Al2SeS [R3m] (at 4.5 GPa) was studied in PBE+D3(BJ), where its V/N equals 20.7 Å³ per atom.
wurtzite Si0.5Ge0.5 was studied in DFT (r2SCAN), where its energy relative to the Cm phase equals 2.11 meV/atom.
Within DFT (PBEsol), ScFeGe [P-62m, No. 189] (magnetic ordering: ferromagnetic) is found to have a DOS near EF (about ±0.4 eV) of 0.946 states/eV per atom, a degree of spin polarisation around EF of -44.27 % and a maximum site-projected spin moment of 2.024 Bohr magnetons. When ScFeGe (hexagonal Fe2P-type, P-62m) is measured, the ordered moment is 0.53 μB (single crystal, for Fe, 4 K, single-crystal neutron diffraction).
Ta4Co7Ni [C2/m, No. 12] was studied in DFT (r2SCAN), where its net magnetization equals 0.87 μB/atom.
Within DFT (PBEsol), LaScB6C6 [R3m, No. 160] is found to have a computed VBM–CBM gap of 0.00 eV.
Ru was studied in DFT (r2SCAN), where its DOS near EF (about ±0.2 eV) equals 0.777 states/eV per atom and its mean carrier speed at the Fermi energy equals 6.798 10⁵ m/s.
Within DFT-LDA, Bi2O2Te [I4/mmm, No. 139] is found to have a DOS near EF (about ±0.2 eV) of 0.044 states/eV per atom.
Ru3Co6Cu5 [P3m1] (-0.5% uniaxial strain along [0001]) was studied in DFT (PBEsol), where its V/N equals 11.5 Å³ per atom.
RbBi2 [Fd-3m, No. 227] (-1% biaxial strain parallel to (001)) was studied in DFT (PBEsol) (remark: doubtful: the k-mesh, or the interpolation on it, may be too coarse), where its DOS near EF (about ±0.2 eV) equals 0.651 states/eV per atom.
SnGeSiN4 [Pm, No. 6] was studied in PBE0@PBE, where its computed VBM–CBM gap equals 3.55 eV.
Heusler Ru2FeSi was studied in DFT (r2SCAN), where its net magnetization equals 1.02 μB/atom.
CdAlS2F [P4/mmm, No. 123] was studied in revPBE, where its V/N equals 17.1 Å³ per atom.